Calculated properties

Task: estimate the r²SCAN result for 15R-SiC (+1.6% biaxial strain in the (11-20) plane, other dimensions held).
Answer: strain-induced change in total energy 9.628 meV per atom and avg. in-plane stress (+ = tension) 9.042 GPa

Q: What does r²SCAN give for CoNi in Pm-3m?
A: The magnetic moment per atom is 1.34 μB per atom.
As measured, CoNi (alloy, Fm-3m) has a saturation moment per atom of 1.235 μB (magnetic induction).

Task: estimate the PBEsol result for In2Ga4NP4As in P1 (-1% biaxial strain in the (100) plane).
Answer: cell volume per atom 20.1 Å³/atom

Q: What does HSE06 give for TaAu3 in P4/nmm?
A: The density of electronic states g(E) within roughly 0.2 eV on either side of the Fermi level is 0.474 states/eV per atom.

Task: estimate the PET-OMat-S (machine-learned potential) result for WNb2C2Si in P63/mmc.
Answer: formation energy -0.29 eV per atom

Task: estimate the PBEsol result for CsRbTeF6 in P3.
Answer: calculated energy band gap 4.52 eV

Q: What does HSE06 give for ScAuSe2 in R-3m?
A: The calculated energy band gap is 1.79 eV.

Q: What does SevenNet-l3i5 (machine-learned potential) give for SrMgZnN2 in I4mm?
A: The formation energy is -0.37 eV per atom.

Task: estimate the r2SCAN+D3(BJ) result for InAlGa2TeSe3 in Cm (remark: without LO-TO splitting).
Answer: ω_max(Γ) 378 cm⁻¹

Q: What does N12 give for Sn3Pb3S2Se4 in C2 (+1% biaxial strain in the (010) plane)?
A: The lowest optical phonon frequency at Γ (imaginary shown as negative) is -43.08 cm⁻¹.

Task: estimate the LDA result for TiNbVBi in I4/mmm.
Answer: density of electronic states g(E) within roughly 0.2 eV on either side of the Fermi level 0.814 states/eV per atom

Task: estimate the SevenNet-l3i5 (machine-learned potential) result for ReFeB2 in Amm2 (remark: without LO-TO splitting).
Answer: ω_max(Γ) 625 cm⁻¹

Q: What does r²SCAN give for ZnAl2O4 spinel in Fd-3m (-1% biaxial strain in the (110) plane)?
A: The density ρ is 4.681 g cm⁻³, the mean nearest-neighbour (NN) spacing is 1.905 Å, the shortest bond length from Al to its first coordination sphere is 1.898 Å, the maximum first-shell bond length around aluminum is 1.911 Å and the relative change in the (110) interplanar spacing is 0.681 %.
Measurements on unstrained ZnAl2O4 (gahnite, Fd-3m) find a density of 4.55 g/cm³ (given as specific gravity).

Q: What does r²SCAN give for SrMgSbH in P3m1?
A: The conduction-band effective mass is 0.29 m0.

Q: What does r²SCAN give for CuAu-ordered GaAlN2 (at 6 GPa)?
A: The lowest optical phonon frequency at Γ (imaginary shown as negative) is 272.7 cm⁻¹, the isotropic average of the lattice thermal conductivity tensor at room temperature is 173.1 W/m·K, the basal-plane (⊥ c) lattice thermal conductivity at room temperature is 189.5 W/m·K, the c-axis κ_lat at room temperature is 140.4 W/m·K and the mean κ_lat of the monoisotopic crystal at room temperature is 188.5 W/m·K.

Q: What does MACE-MPA-0 (machine-learned potential) give for CaPdGa6 in P4/mmm?
A: The cell volume per atom is 19.7 Å³/atom.